Computed values

[PET-OMat-S (machine-learned potential)] Ti3MoAl2 [P-3m1]: arithmetic mean of the Voigt and Reuss shear moduli = 50.37 GPa, aggregate Young's modulus Y (VRH) = 134.2 GPa, C11 = 219.2 GPa, C12 = 114.8 GPa, C13 = 73.80 GPa, C33 = 235.8 GPa
[HSEsol] Ga5AlAs6 [P31m, No. 157]: computed Eg (direct) = 1.376 eV
[DFT (PBEsol)] BePbSb2 [I-42d, No. 122], (100) in-plane biaxial strain of +2%, no out-of-plane cell relaxation: electronic density of states near the Fermi level (within about 0.2 eV) = 0.155 states/eV per atom, E_strain = 7.098 meV atom⁻¹, mean in-plane stress σ∥ (positive = tensile) = 1.918 GPa
[PET-OMAD-S (machine-learned potential)] Be3CdZn3Se7 [R3m, No. 160] (remark: without LO-TO splitting): maximum zone-center phonon frequency (no LO-TO splitting) = 540 cm⁻¹
[DFT (r2SCAN)] MgCdSSe [P3m1, No. 156], at 8 GPa: cell length a = 4.013 Å, lattice parameter c = 6.568 Å, density = 4.492 g/cm^3, nearest-neighbor distance averaged over all atoms = 2.429 Å, shortest center-to-vertex distance in the Mg coordination polyhedron = 2.391 Å, longest Mg bond length in the first coordination shell = 2.475 Å
[optPBE-vdW] WZrSi2 [P2_1/m, No. 11], same cell size and shape as WTiSi2: electronic density of states near the Fermi level (within about 0.2 eV) = 0.396 states/eV per atom
[DFT (PBEsol)] CuAg [Pmmn, No. 59]: lowest ω_opt(Γ) (< 0 if imaginary) = 74.20 cm⁻¹, λe-ph = 0.198, mean free path of electrons at 300 K = 28.31 nm
[hybrid DFT (HSE06)] Pd7Cu [Fm-3m, No. 225]: electronic density of states near the Fermi level (within about 0.2 eV) = 1.270 states/eV per atom
[DFT (PBEsol)] LuAlSn [P-6m2, No. 187]: formation energy per atom = -0.36 eV/atom
[rVV10] AsBi2P3 [Cm, No. 8]: mean atomic volume = 27.0 A^3/atom
[hybrid DFT (HSE06)] Sc2IrNi3 [R-3m, No. 166] (remark: doubtful: it includes the strain energy of another functional's geometry): formation energy per atom = -0.59 eV/atom
[DFT (PBEsol)] KBC [P6_3/mmc, No. 194]: arithmetic mean of the Voigt and Reuss shear moduli = 101.5 GPa, aggregate Young's modulus Y (VRH) = 239.5 GPa, C11 = 391.7 GPa, C12 = 66.37 GPa, C13 = -1.58 GPa, C33 = 256.1 GPa
[r²SCAN+rVV10] TiSTe [P-3m1, No. 164], -3% equibiaxial strain in (0001): electronic density of states near the Fermi level (within about 0.2 eV) = 0.438 states/eV per atom, E_strain = 17.64 meV atom⁻¹, mean in-plane stress σ∥ (positive = tensile) = -4.326 GPa
[MEAM (force field)] L12 Fe3Pt [Pm-3m, No. 221], +2.4% equibiaxial strain in (110): mean atomic volume = 13.0 A^3/atom [experiment: unstrained Fe3Pt (Pm-3m): volume 14.49 Å³/atom (diffraction)]
[r²SCAN+SOC] Li2TlAsI6 [R-3, No. 148]: hole effective mass mh* harmonically averaged over directions = 0.454 mₑ
[PET-OMat-S (machine-learned potential)] FeRu3Cu2Al6 [I4mm, No. 107]: mean atomic volume = 13.2 A^3/atom